Computed values

cubic Fe3Ge (space group Fm-3m) was studied in r2SCAN, where its minimum site-exchange energy of two unlike atoms equals 0.28 eV.
monoclinic OsSbTe (space group P2_1/c) was studied in r2SCAN+rVV10, where its ρ_calc equals 10.85 g cm⁻³, its energy above the lowest-energy combination of other phases equals -13 meV atom⁻¹ and its energy of cohesion equals 4.71 eV per atom. When it is measured, the density is 10.96 g/cm³ (arsenopyrite type, 298 K, X-ray density).
Within r2SCAN, orthorhombic bismuth tantalate (space group Pnna) is found to have an electron polaron level below the CBM of 1.53 eV and an electron self-trapping energy of 0.37 eV.
monoclinic CaTm2Te4 (space group P2/m) was studied in r2SCAN+rVV10, where its E_f equals -1.70 eV per atom.
Within a Pourbaix diagram (r2SCAN+rVV10, with tabulated energies of ions and oxides), ilmenite-type TiSnO3 (pH: 7) is found to have a Pourbaix decomposition energy at pH 7 and 1.23 V of 0.55 eV per atom, a fraction of atoms, not counting oxygen and hydrogen, that pass into solution or the gas phase at pH 7 and a potential of 1.23 V of 0.00 % and a Pilling–Bedworth ratio for the O-containing solids formed at pH 7 and 1.23 V of 0.9.
Within the study of doping limits (r2SCAN+rVV10, against HSE06's band edges), rhombohedral BiScS3 (space group R3c) is found to have an n-type Fermi-level pinning position below the conduction band edge of 0.84 eV, an E_pin(p-type) − E_VBM of 0.23 eV and a larger of the n-type and p-type doping limits of 0.84 eV.
olivine-type CaYGaO4 was studied in HSE06, where its ε∞ equals 3.25, its frequency of the lowest-lying optic mode at the zone centre equals 84 cm⁻¹ and its ω_max(Γ) with LO–TO splitting equals 744 cm⁻¹.
stannite Cu2ZnSiTe4 was studied in HSE06 with spin-orbit coupling where it matters, averaged at 300 K, over all directions, where its avg. mh* at the HSE06 level equals 0.42 m₀.
orthorhombic ZrFe3Ge2 (space group Pmmn) was studied in r2SCAN, where its ρ_calc equals 7.61 g cm⁻³, its energy above the lowest-energy combination of other phases equals 55 meV atom⁻¹, its energy of cohesion equals 4.87 eV per atom and its Fermi-level density of states equals 0.50 per eV per atom.
Within r2SCAN+U, a triclinic AgFeV2O7(010) slab (space group P-1) is found to have a γ_surf of 0.39 J m-2.
monoclinic neodymium tantalate (space group C2/c) was studied in r2SCAN, where its cell volume per atom equals 13.3 Å³/atom. Experiment gives NdTaO4 (C2/c) a volume of 13.12 Å³/atom (diffraction).
Within PBEsol, Sc3GaO6 (space group Ia-3) is found to have a theoretical Eg (direct) of 2.68 eV.